First-principles data

RbPO3 (rubidium metaphosphate) (space group P21/c, no. 14); r2SCAN+rVV10; energy of formation -2.49 eV per atom [measured: formation enthalpy = -1237 kJ/mol (298.15 K, National Bureau of Standards evaluation of decomposition pressures)]
ClLaTe (space group P4/nmm, no. 129); HSE; energy of formation -2.22 eV per atom